Simulation summary

[r²SCAN+D3(BJ)-ATM] tungsten rhenium sulfide (W3ReS8) (Pmm2, no. 25), uniaxial strain ε = -2.4% along [001]: mean atomic volume = 17.9 A^3/atom
[r²SCAN+D4] wurtzite AlN (P63mc, no. 186): mean atomic volume = 10.3 A^3/atom; vs experiment: volume = 10.43 Å³/atom (diffraction)
[PBEsol] rock-salt LaTe (Fm-3m), -0.75% biaxial strain in the (110) plane: mean atomic volume = 32.4 A^3/atom; vs experiment: unstrained LaTe (Fm-3m): volume = 32.91 Å³/atom (diffraction)
[PET-OMAD-S (machine-learned potential)] gallium aluminum antimonide (Ga2AlSb3) (P3m1, no. 156), ordered P3m1 structure with 33% unlike-atom pairs: mean atomic volume = 28.7 A^3/atom
[PET-OMAD-S (machine-learned potential)] TiVC2 (R-3m), -2% biaxial strain in the (11-20) plane: mean atomic volume = 9.0 A^3/atom
[PBEsol] LiPtGa2 (Fm-3m): mean atomic volume = 14.2 A^3/atom; vs experiment: volume = 13.87 Å³/atom (diffraction)
[rVV10] ScNbZr2F6 (Amm2), at 1.5 GPa: mean atomic volume = 14.1 A^3/atom
[r²SCAN+D3(BJ)] Hg2Zn4Se3Te3 (P3m1, no. 156): mean atomic volume = 27.3 A^3/atom
[PBE] V3AsP (P4/m, no. 83): mean atomic volume = 13.8 A^3/atom
[CHGNet 0.3.0 (machine-learned potential)] SrAl2SnO6 (R32), at 12 GPa: mean atomic volume = 10.1 A^3/atom
[PET-MAD-S 1.6 (machine-learned potential)] h-ScN (P63/mmc, no. 194), uniaxial strain ε = -1% along [0001]: mean atomic volume = 13.2 A^3/atom; vs experiment: unstrained ScN (Fm-3m): volume = 10.94 Å³/atom (diffraction)
[MACE-MPA-0 (machine-learned potential)] ZrCr2MoN4 (P3m1), P3m1 order with 6% unlike pairs: mean atomic volume = 9.9 A^3/atom
[BLYP] cadmium zinc oxide (CdZn3O4) (Pm, no. 6), +3% equibiaxial strain in (001): mean atomic volume = 14.2 A^3/atom
[PBEsol] Zr2CN (R-3m, no. 166), +3% equibiaxial strain in (0001): mean atomic volume = 12.8 A^3/atom
[PBE+D3(BJ)] lithium niobium oxide (LiNbO2) (P3m1, no. 156), at 4 GPa: mean atomic volume = 9.4 A^3/atom; vs experiment: LiNbO2 (P63/mmc) at ambient pressure: volume = 9.66 Å³/atom (diffraction)
[PBEsol] 3R-CuRhO2, uniaxial strain ε = +1.6% along [1-100]: mean atomic volume = 11.8 A^3/atom; vs experiment: unstrained CuRhO2 (R-3m): volume = 11.71 Å³/atom (diffraction)